## LiNdTiO4 (P4/nmm)
DFT (r2SCAN) results
remark: without LO-TO splitting
maximum zone-center phonon frequency (no LO-TO splitting): 854 cm-1

## niobium iodide NbI<sub>3</sub> (No. 12)
r2SCAN+rVV10 results
remark: has imaginary modes; without LO-TO splitting
maximum zone-center phonon frequency (no LO-TO splitting): 197 cm-1

## Ca<sub>4</sub>As<sub>2</sub>Se (No. 227)
r2SCAN+rVV10 results
remark: without LO-TO splitting
maximum zone-center phonon frequency (no LO-TO splitting): 259 cm-1

## higher manganese silicide Mn<sub>4</sub>Si<sub>7</sub>
DFT (r2SCAN) results
remark: without LO-TO splitting
maximum zone-center phonon frequency (no LO-TO splitting): 543 cm-1

## iron tin fluoride FeSnF<sub>6</sub> (No. 2)
r2SCAN+U results
remark: without LO-TO splitting
maximum zone-center phonon frequency (no LO-TO splitting): 604 cm-1

## VCaSeO6 (No. 163)
DFT (r2SCAN) results
remark: without LO-TO splitting
maximum zone-center phonon frequency (no LO-TO splitting): 756 cm-1

## thiospinel Ti<sub>2</sub>CuS<sub>4</sub> (No. 227)
DFT (r2SCAN) results
remark: without LO-TO splitting
maximum zone-center phonon frequency (no LO-TO splitting): 404 cm-1

## cesium silver fluoride CsAgF<sub>3</sub> (No. 140)
PBEsol+U results
remark: without LO-TO splitting
maximum zone-center phonon frequency (no LO-TO splitting): 426 cm-1
measured: highest zone-centre phonon = 477 cm⁻¹ (tetragonal distorted perovskite, powder, 300 K, Raman)

## SrSnAs<sub>2</sub>O<sub>8</sub> (No. 12)
DFT (r2SCAN) results
remark: has imaginary modes; without LO-TO splitting
maximum zone-center phonon frequency (no LO-TO splitting): 933 cm-1

## barium tin sulfide Ba<sub>2</sub>SnS<sub>4</sub> (No. 14)
r2SCAN+rVV10 results
remark: without LO-TO splitting
maximum zone-center phonon frequency (no LO-TO splitting): 382 cm-1

## calcium copper oxide CaCu<sub>3</sub>O<sub>4</sub> (No. 65)
DFT (r2SCAN) results
remark: without LO-TO splitting
maximum zone-center phonon frequency (no LO-TO splitting): 621 cm-1

## K<sub>2</sub>In<sub>2</sub>B<sub>2</sub>P<sub>4</sub>O<sub>18</sub>H<sub>2</sub> (No. 2)
DFT (r2SCAN) results
remark: without LO-TO splitting
maximum zone-center phonon frequency (no LO-TO splitting): 3724 cm-1

## rubidium europium fluoride RbEu<sub>2</sub>F<sub>8</sub> (No. 12)
DFT (r2SCAN) results
remark: without LO-TO splitting
maximum zone-center phonon frequency (no LO-TO splitting): 397 cm-1

## strontium zinc fluoride Sr<sub>4</sub>Zn<sub>6</sub>F<sub>19</sub> (No. 197)
DFT (r2SCAN) results
remark: without LO-TO splitting
maximum zone-center phonon frequency (no LO-TO splitting): 406 cm-1

## Fe-langasite NbFe<sub>3</sub>Ba<sub>3</sub>Si<sub>2</sub>O<sub>14</sub>
r2SCAN+U results
remark: without LO-TO splitting
maximum zone-center phonon frequency (no LO-TO splitting): 988 cm-1

## Ba<sub>3</sub>O<sub>2</sub>S (No. 164)
DFT (r2SCAN) results
remark: without LO-TO splitting
maximum zone-center phonon frequency (no LO-TO splitting): 355 cm-1

## cubic double perovskite TaGaSr<sub>2</sub>O<sub>6</sub>
DFT (r2SCAN) results
remark: has imaginary modes; without LO-TO splitting
maximum zone-center phonon frequency (no LO-TO splitting): 870 cm-1

## indium tin sulfide In<sub>4</sub>SnS<sub>8</sub> (No. 160)
DFT (r2SCAN) results
remark: without LO-TO splitting
maximum zone-center phonon frequency (no LO-TO splitting): 351 cm-1

## cristobalite-like GeSe<sub>2</sub> (No. 122)
r2SCAN+rVV10 results
remark: without LO-TO splitting
maximum zone-center phonon frequency (no LO-TO splitting): 296 cm-1

## perovskite MnTlF<sub>3</sub>
r2SCAN+U results
remark: without LO-TO splitting
maximum zone-center phonon frequency (no LO-TO splitting): 380 cm-1

## zircon-type VGdO<sub>4</sub>
DFT (r2SCAN) results
remark: without LO-TO splitting
maximum zone-center phonon frequency (no LO-TO splitting): 905 cm-1
measured: highest zone-centre phonon = 884 cm⁻¹ (Raman)

## 2H-AlAgO<sub>2</sub>
DFT (r2SCAN) results
remark: without LO-TO splitting
maximum zone-center phonon frequency (no LO-TO splitting): 807 cm-1
measured: AlAgO2 (3-layer polytype, R-3m): highest zone-centre phonon = 711 cm⁻¹ (powder, Raman)

## Cd<sub>2</sub>P<sub>2</sub>O<sub>7</sub> (No. 2)
DFT (r2SCAN) results
remark: without LO-TO splitting
maximum zone-center phonon frequency (no LO-TO splitting): 1146 cm-1

## barium lanthanum gold oxide Ba<sub>2</sub>LaAuO<sub>6</sub> (No. 225)
DFT (r2SCAN) results
remark: has imaginary modes; without LO-TO splitting
maximum zone-center phonon frequency (no LO-TO splitting): 703 cm-1

## NaVO(PO4) (P21/c)
r2SCAN+U results
remark: without LO-TO splitting
maximum zone-center phonon frequency (no LO-TO splitting): 1132 cm-1

## double perovskite OsYSr<sub>2</sub>O<sub>6</sub>
DFT (r2SCAN) results
remark: without LO-TO splitting
maximum zone-center phonon frequency (no LO-TO splitting): 784 cm-1

## lanthanum platinum oxide La<sub>5</sub>Pt<sub>2</sub>O<sub>12</sub> (No. 12)
DFT (r2SCAN) results
remark: without LO-TO splitting
maximum zone-center phonon frequency (no LO-TO splitting): 638 cm-1

## Ag<sub>6</sub>GeF<sub>12</sub> (No. 148)
DFT (r2SCAN) results
remark: without LO-TO splitting
maximum zone-center phonon frequency (no LO-TO splitting): 597 cm-1

## indium aluminum arsenide In<sub>2</sub>AlAs<sub>3</sub> (No. 119)
r2SCAN+rVV10 results
remark: without LO-TO splitting
maximum zone-center phonon frequency (no LO-TO splitting): 352 cm-1

## half-Heusler BiCoHf (No. 216)
DFT (r2SCAN) results
remark: without LO-TO splitting
maximum zone-center phonon frequency (no LO-TO splitting): 219 cm-1

## MgZnS2 (R3m)
DFT (r2SCAN) results
remark: without LO-TO splitting
maximum zone-center phonon frequency (no LO-TO splitting): 364 cm-1

## lutetium tin oxide Lu<sub>2</sub>Sn<sub>2</sub>O<sub>7</sub> (No. 227)
DFT (r2SCAN) results
remark: without LO-TO splitting
maximum zone-center phonon frequency (no LO-TO splitting): 764 cm-1